With r2SCAN+rVV10, we obtain for Sn$_{4}$TeS$_{3}$ [Pm] a shear modulus of 20 GPa and a Young's modulus of 50 GPa.
With G0W0@HSE06 with spin-orbit coupling, we obtain for Y$_{2}$PbTe [R-3m] (start: HSE06) a margin of the class by G0W0 of 0.14 eV and an inversion energy by G0W0 (negative if inverted) of -0.14 eV.
Calculations on MgGaF5 [C2221] (gap: G0W0, wavelength: 157, thickness: 500) with G0W0@r2SCAN yield a calculated band gap by G0W0 to which the spectrum is moved of 11.05 eV.
With r2SCAN+U, we obtain for Mn$_{5}$Ti(PO$_{4}$)$_{6}$ [P1] a density of 3.38 g/cm³ and an energy above competing phases of 37 meV/atom.
With r2SCAN+rVV10, we obtain for the (10-11) surface of HP-Bi2O3 [P31c] a surface energy of 0.64 J/m2.
With HSE06, we obtain for Cs$_{4}$InI$_{5}$ [P4] a calculated least direct gap of 3.92 eV and a calculated band gap with spin-orbit coupling of 3.32 eV.
With r²SCAN, we obtain for GaAlSb2 [R3m] an energy of formation of -0.25 eV/atom.
Calculations on Li$_{2}$Mn(CO$_{3}$)(PO$_{4}$) [P-1] with r2SCAN+U yield a bulk modulus of 61 GPa.
Calculations on Th$_{4}$SiAs$_{3}$ [P2/c] with r2SCAN+rVV10 yield a density of 9.04 g/cm³, an energy above competing phases of -1 meV/atom, a cohesive energy of 6.30 eV/atom and a states at Fermi level of 0.54 per eV per atom.
Calculations on Tl$_{4}$Ni$_{7}$(PO$_{4}$)$_{6}$ [Cm] with r2SCAN+U+rVV10 yield a net moment of 0.00 μB/atom.
Calculations on the (30-31) surface of Co3Si [P63/mmc] (no spin) with PBEsol yield a surface energy of 2.74 J/m2.
Calculations on ScPd$_{6}$Bi [P4/mmm] with r²SCAN yield a volume of 16.4 Å³/atom.
With HSE06, we obtain for Mn$_{3}$TeO$_{6}$ [R-3] a calculated least direct gap of 2.69 eV, a density of 5.33 g/cm³ and an energy above competing phases of 15 meV/atom. In the lab, it shows a density of 5.19 g/cm³ (Mg3TeO6 type, pycnometry).
Calculations on Ag$_{2}$SiS$_{3}$ [Cmc2$_{1}$] with r²SCAN yield a bulk modulus of 57 GPa.
Calculations on Ti$_{3}$SnN [P4/mmm] with PBEsol yield a density of 6.38 g/cm³, an energy above competing phases of 106 meV/atom and a states at Fermi level of 1.24 per eV per atom.
Calculations on Ba$_{2}$CaSeO$_{6}$ [Fm-3m] with r²SCAN yield a shear modulus of 75 GPa and a Young's modulus of 187 GPa.
Calculations on ZrNiBi [F-43m] with r²SCAN yield a bulk modulus of 115 GPa.
With r²SCAN, we obtain for Rb2CdF4 [I4/mmm] a density of 4.41 g/cm³, an energy above competing phases of -2 meV/atom and a cohesive energy of 3.63 eV/atom.
Calculations on KGa$_{3}$ [I-4m2] with r²SCAN yield an energy of formation of -0.23 eV/atom.
With r²SCAN, we obtain for Li$_{2}$CaSiO$_{4}$ [I-42m] a bulk modulus of 103 GPa.
Calculations on NbPt$_{6}$Ga [Fm-3m] with r²SCAN yield a volume of 15.3 Å³/atom.
Calculations on Na3CrF6 [P21/c] with r2SCAN+U (remark: the magnetic order is undecided) yield a net moment of 0.30 μB/atom.
Calculations on AgAu$_{3}$In [P2$_{1}$/m] with r²SCAN yield an energy of formation of -0.11 eV/atom.
Calculations on the (01-12) surface plane of 3R-YCuO$_{2}$ with r²SCAN yield an ionization energy of 4.57 eV.
Calculations on In$_{2}$SnTe [I-42d] (start: HSE06) with G0W0@HSE06 with spin-orbit coupling yield a margin of the class by G0W0 of 0.17 eV and an inversion energy by G0W0 (negative if inverted) of 0.17 eV.
Calculations on SrSm2Al2O7 [I4/mmm] with r²SCAN yield a shear modulus of 114 GPa and a Young's modulus of 285 GPa. In experiments on it, the shear modulus is 109.1 GPa (polycrystal, sound velocity) and the Young's modulus is 252.3 GPa (polycrystal, 94.8% dense, sound velocity).
With r²SCAN, we obtain for SrLaO2(O2) [Cm] a density of 4.85 g/cm³, an energy above competing phases of 90 meV/atom and a cohesive energy of 5.38 eV/atom.
With the RPA on formation and cohesion (on r2SCAN's orbitals), we obtain for tetragonal Cu$_{2}$CdGeSe$_{4}$ a cohesive energy by the RPA of 3.04 eV per atom and a formation energy by the RPA of -0.43 eV per atom.
With r2SCAN+rVV10, we obtain for Hg3Te2Br2 [I213] a density of 7.70 g/cm³, an energy above competing phases of -57 meV/atom and a cohesive energy of 1.87 eV/atom. When it is measured, the density is 7.59 g/cm³ (cubic, calculated from X-ray cell).
With DD-r2SCANH with spin-orbit coupling, we obtain for MgInAlTe$_{4}$ [I-4] a calculated band gap of 2.28 eV.
Calculations on KAg$_{2}$FeV$_{2}$O$_{8}$ [P-3] with r2SCAN+U yield an energy of formation of -1.84 eV/atom.
With r²SCAN, we obtain for MnCo7 [Fm-3m] an energy of formation of 0.00 eV/atom.